Simulation summary

Al1 N2 Sc1 (P4/mmm, #123) by PBEsol on HSE06 bands with spin–orbit coupling (remark: doubtful: the result may have an error that comes from the set-up or the analysis) => electron mobility (directional average, 300 K) 439.2 cm²/(V s), ab-plane electron mobility μ_e at T = 300 K 627.5 cm²/(V s), electron mobility along the c axis at 300 K 62.65 cm²/(V s), electron mobility μ_n (avg. in strained plane, T = 300 K) 627.5 cm²/(V s), μ_e,⊥(300 K) along the strain-plane normal 62.65 cm²/(V s)
Al1 B1 Ga1 P3 (P3m1, #156), -0.75% (0001) biaxial strain by PBEsol on HSE06 bands with spin–orbit coupling => electron mobility (directional average, 300 K) 288.3 cm²/(V s), electron mobility μ_n (avg. in strained plane, T = 300 K) 244.1 cm²/(V s), μ_e,⊥(300 K) along the strain-plane normal 376.6 cm²/(V s), one-third of the trace of the hole mobility tensor at 300 K 380.0 cm²/(V s), ⟨μ_h⟩ in the strained plane (300 K) 497.7 cm²/(V s), out-of-plane hole mobility at 300 K (normal to the strain plane) 144.6 cm²/(V s)
Nowotny–Juza lithium zinc phosphide by PBEsol on HSE06 bands with spin–orbit coupling => electron mobility (directional average, 300 K) 241.0 cm²/(V s), one-third of the trace of the hole mobility tensor at 300 K 138.1 cm²/(V s); vs expt.: electron mobility = 5.7 cm²/(V s), hole mobility = 25 cm²/(V s)
aluminium nitride (AlN) (F-43m, #216), under +3.38% shear between [110] and [001] by PBEsol on HSE06 bands with spin–orbit coupling => electron mobility (directional average, 300 K) 614.8 cm²/(V s), one-third of the trace of the hole mobility tensor at 300 K 55.19 cm²/(V s); vs expt.: unstrained AlN (P63mc): electron mobility = 426 cm²/(V s); unstrained AlN (wurtzite, P63mc): hole mobility = 14 cm²/(V s) (300 K, intrinsic)
zinc-blende beryllium telluride, +0.75% [001] uniaxial strain by PBEsol on HSE06 bands with spin–orbit coupling => electron mobility (directional average, 300 K) 372.8 cm²/(V s), electron mobility along the stress direction at 300 K 505.1 cm²/(V s), average electron mobility perpendicular to the stress at 300 K 306.7 cm²/(V s), one-third of the trace of the hole mobility tensor at 300 K 499.5 cm²/(V s), longitudinal hole mobility μ_h (along the stress, T = 300 K) 478.8 cm²/(V s), average μ_h normal to the stress axis at 300 K 509.8 cm²/(V s); vs expt.: unstrained BeTe (zincblende, F-43m): hole mobility = 20 cm²/(V s) (298 K)
CdI2-type hafnium(IV) sulfide, +1.5% (0001) biaxial strain by PBEsol on HSE06 bands with spin–orbit coupling => electron mobility (directional average, 300 K) 20.63 cm²/(V s), electron mobility μ_n (avg. in strained plane, T = 300 K) 27.53 cm²/(V s), μ_e,⊥(300 K) along the strain-plane normal 6.819 cm²/(V s), one-third of the trace of the hole mobility tensor at 300 K 20.21 cm²/(V s), ⟨μ_h⟩ in the strained plane (300 K) 8.431 cm²/(V s), out-of-plane hole mobility at 300 K (normal to the strain plane) 43.77 cm²/(V s)
4H-stannic sulfide (P6_3mc, #186) by PBEsol on HSE06 bands with spin–orbit coupling => electron mobility (directional average, 300 K) 89.60 cm²/(V s), ab-plane electron mobility μ_e at T = 300 K 97.68 cm²/(V s), electron mobility along the c axis at 300 K 73.44 cm²/(V s); vs expt.: SnS2 (P-3m1): electron mobility = 51.5 cm²/(V s) (295 K, Hall mobility, highest value in a review's table), electron mobility = 50 cm²/(V s) (single crystal), electron mobility = 18 cm²/(V s) (Hall mobility, n-type)
Si1 Sn1 (Imm2, #44), external pressure of 1 GPa by PBEsol on HSE06 bands with spin–orbit coupling (remark: doubtful) => electron mobility (directional average, 300 K) 3223 cm²/(V s)